First-principles data

[PBEsol] ScNi2Pt3 (Cmmm): average volume per atom = 15.1 Å³ per atom
[rVV10] PbGeSn2Se3Te (Amm2, no. 38): average volume per atom = 29.2 Å³ per atom
[PBEsol] Sc8As3PSe4 (R-3m): average volume per atom = 19.6 Å³ per atom
[PBEsol] LaPrSc2Pt4Ge4 (C2/m, no. 12): average volume per atom = 19.1 Å³ per atom
[PBEsol] ZnHgV2O7 (C2, no. 5): average volume per atom = 13.2 Å³ per atom
[OFR2] CsK2HSe2O8 (Cm, no. 8): average volume per atom = 16.7 Å³ per atom
[PBEsol] MgZn3S2Te2 (Pm, no. 6): average volume per atom = 24.2 Å³ per atom
[r2SCAN] ZrFe2Zn20 (Fd-3m, no. 227): average volume per atom = 14.1 Å³ per atom
[rVV10] CdI2 (R-3m, no. 166): average volume per atom = 36.6 Å³ per atom; vs lab value: volume 35.47 Å³/atom (diffraction)
[MACE-MPA-0 (machine-learned potential)] Rb2NaAs (P63/mmc): average volume per atom = 37.3 Å³ per atom
[PBEsol] Ge3Si3N8 (Cc, no. 9): average volume per atom = 11.5 Å³ per atom
[SevenNet-0 (machine-learned potential)] Fe6SiGe (P4/mmm): average volume per atom = 11.4 Å³ per atom
[r2SCAN] BeHg3S4 (P-43m, no. 215): average volume per atom = 22.6 Å³ per atom
[PBEsol] Ga3NPSb (P3m1): average volume per atom = 19.5 Å³ per atom
[PBEsol] Nb5C2 (C2/c, no. 15): average volume per atom = 14.4 Å³ per atom
[SevenNet-l3i5 (machine-learned potential)] Y3ScPd8Cu4 (Immm, no. 71): average volume per atom = 17.0 Å³ per atom
[PET-OMat-S (machine-learned potential)] CoPd2GeSb7 (P1, no. 1): average volume per atom = 23.4 Å³ per atom
[PBEsol] Cd4ZnSe2Te3 (R3m, no. 160): average volume per atom = 30.5 Å³ per atom
[Stillinger-Weber (force field)] Cd2ZnSe3 (P3m1, no. 156): average volume per atom = 25.9 Å³ per atom
[PBEsol] Ga3NP2 (Imm2, no. 44): average volume per atom = 16.8 Å³ per atom
[PBEsol] TaIr2Cu (I4/mmm, no. 139): average volume per atom = 14.3 Å³ per atom
[r2SCAN] Y6In3O2 (I4/mmm, no. 139): average volume per atom = 24.6 Å³ per atom
[SevenNet-0 (machine-learned potential)] Ca3ScTi2O9 (P-3m1, no. 164): average volume per atom = 12.5 Å³ per atom
[r2SCAN] PdPt2Sb2 (R-3m, no. 166): average volume per atom = 19.9 Å³ per atom